* TlInS2-II in R-3m, sheared by +6.75% between the [0001] and [11-20] axes: DFT-PBEsol (remark: without LO-TO splitting) ω_max(Γ) 274 1/cm
* InGa3Se4 in P3m1: LAK (remark: doubtful: it includes the strain energy of another functional's geometry) ΔEf -0.67 eV per atom
* orthorhombic PbZnAsI in Pmm2: DFT-PBEsol average volume per atom 33.3 A^3/atom
* rhombohedral Ti5C2N3 in R-3m: SCAN average volume per atom 9.7 A^3/atom
* monoclinic Ir2B3 in C2/m, uniaxial strain ∥ [001]: -0.75%: DFT (r2SCAN) a-axis lattice constant 10.46 Å, cell length b 3.176 Å, c-axis length 6.096 Å, mass per unit volume 13.68 g/cc, mean nearest-neighbour distance 2.012 Å, distance from boron to the closest atom in its first coordination shell 1.826 Å
* orthorhombic YAlO3: HSE06@PBE calculated bandgap 7.55 eV
* orthorhombic Nb2O5 in Cmmm, uniaxial strain ∥ [001]: +1%: DFT-PBE calculated bandgap 1.49 eV; vs observed: unstrained Nb2O5 (orthorhombic T-phase, Pbam): band gap 3.42 eV (powder, UV-vis spectroscopy)
* BiSbSe3, 2D sheet: DFT-PBEsol EA 5.19 eV
* tetragonal CaCo2Ge2 in I4/mmm: DFT-PBEsol average volume per atom 15.7 A^3/atom
* trigonal MgS in P3m1, +2% (0001) biaxial strain, out-of-plane dimension fixed: DFT-PBE static k value 7.1; vs observed: unstrained MgS (rock salt, Fm-3m): static permittivity 11
* cubic TbH2, ε_biax = -1.5% in the (111) plane: LDA (VWN) (remark: not the ground state) average Fermi velocity 0.481 10⁵ m/s, spin polarisation in the vicinity of the Fermi level -93.83 %, largest atomic spin magnetic moment 5.881 μ_B; vs observed: unstrained TbH2 (Fm-3m): ordered moment 7.6 μB (for Tb, 4.6 K, neutron diffraction)
* rhombohedral BiAlO3 in R3m, ε_biax = +1.5% in the (0001) plane: PET-OMat-S (machine-learned potential) average volume per atom 11.8 A^3/atom
* orthorhombic NbMoCSi in Pmm2: DFT (r2SCAN) average volume per atom 13.2 A^3/atom
* rhombohedral Sb2Te3 in R-3m: PBE+D3(BJ) average volume per atom 31.4 A^3/atom; vs observed: volume 31.97 Å³/atom (302 K, diffraction)
* cubic RhAl2 in Fm-3m: DFT (r2SCAN) average DOS within approximately ±0.2 eV of the Fermi level 0.460 states/eV per atom, average Fermi velocity 8.386 10⁵ m/s
* In3AlAs4 in Cm, +2% uniaxial strain along [100]: DFT-PBE a-axis lattice constant 14.49 Å, cell length b 4.275 Å, c-axis length 7.385 Å, mass per unit volume 4.955 g/cc, mean nearest-neighbour distance 2.587 Å, distance from indium to the closest atom in its first coordination shell 2.646 Å
* monoclinic Hf2ZrWC4 in C2/m: DFT-PBE average volume per atom 12.0 A^3/atom
* MoSe2, 2D sheet, isotropic in-plane strain of +1%: DFT (LDA) calculated bandgap 1.52 eV
* orthorhombic Rb4AgCl5 in Immm: PW91 calculated bandgap 2.76 eV
* Cd7SnS4Se4 in Cmmm: DFT-PBEsol mass per unit volume 6.577 g/cc, mean nearest-neighbour distance 2.755 Å, a-axis lattice constant 7.852 Å, cell length b 15.70 Å, c-axis length 5.530 Å, average distance from the Cd site to its 6 nearest neighbors 2.767 Å
* rhombohedral Co3PtSi4 in R3: GFN1-xTB (tight binding) elastic stiffness c44 57.67 GPa, νH 0.345, isotropic aggregate VP 5.172 km/s, transverse sound velocity vt of the polycrystalline aggregate 2.513 km/s, Debye temperature ΘD from the average sound velocity 361.6 K
* BaAl2TiO6 in R32: DFT-PBEsol calculated min. direct gap 1.643 eV
* orthorhombic MnFePtNi in Pmmm, ε_biax = +1.2% in the (001) plane: PET-OMat-S (machine-learned potential) strain energy 2.791 meV/atom, mean biaxial stress (tension positive) 2.644 GPa
* hexagonal Co6HfSiGe5 in P6mm: PET-OMat-S (machine-learned potential) Hill shear modulus 97.52 GPa, aggregate Young's modulus Y (VRH) 247.1 GPa, elastic stiffness c11 299.3 GPa, elastic stiffness c12 98.21 GPa, elastic stiffness c13 96.23 GPa, elastic stiffness c33 431.1 GPa